Computed values

Task: estimate the DFT (r2SCAN) result for Ga2BP3 (Cmc21) (-0.75% uniaxial strain along [010]).
Answer: energy relative to the unstrained cell 0.617 meV/atom and uniaxial stress, positive in tension -1.569 GPa

In the lab, P (Cmce) shows a volume of 19.03 Å³/atom (293 K, diffraction).
Task: estimate the r2SCAN+D3(BJ) result for phosphorus (P) (Amm2, orthorhombic).
Answer: volume 21.1 Å³ per atom

Q: What does DFT (r2SCAN) give for SrOsIrSe6 (P312, trigonal) (remark: doubtful: it relaxed to a cell whose proportions differ from the given one's by over 8%)?
A: The energy of formation is -0.49 eV per atom.

Task: estimate the revTPSS result for Li2TaNbO6 (Amm2, orthorhombic) (under biaxial strain of -0.5% in the (001) plane).
Answer: volume 14.3 Å³ per atom

Task: estimate the r2SCAN+D3(BJ) result for beryllium selenide (BeSe) (P4/nmm, tetragonal).
Answer: volume 18.5 Å³ per atom

Q: What does hybrid DFT (HSE06) give for CsRhSe2 (P-3m1)?
A: The calculated smallest direct gap is 2.141 eV.

Task: estimate the DFT-PBEsol result for Ti2CoAl8 (P4/mmm, tetragonal).
Answer: density of states within about 0.4 eV of the Fermi level 0.472 states/eV per atom, shear modulus (Hill average) 77.34 GPa, Young's modulus (Hill average) 190.1 GPa, elastic constant C11 223.7 GPa, elastic constant C12 56.00 GPa and elastic constant C13 67.84 GPa

Q: What does DFT-PBEsol give for In2AlGa3P4Sb2 (Cm)?
A: The Vickers hardness (empirical estimate) is 4.960 GPa, the longitudinal speed of sound in a polycrystal is 4.758 km/s, the transverse speed of sound in a polycrystal is 2.650 km/s and the elastic Debye temperature is 301.9 K.

Task: estimate the GFN1-xTB (tight binding) result for Si3Ge2Sn (P3m1).
Answer: bulk modulus 72 GPa

Q: What does mBEEF give for NbPdGe (P63/mmc)?
A: The volume is 15.4 Å³ per atom.

Task: estimate the DFT-PBEsol result for BaSrTiSeS3 (P21).
Answer: mean electron mass 1.07 electron masses

Q: What does DFT (r2SCAN) give for wurtzite MgTe (P63mc) (-2% uniaxial strain along [11-20])?
A: The mean transverse strain is 0.648 %.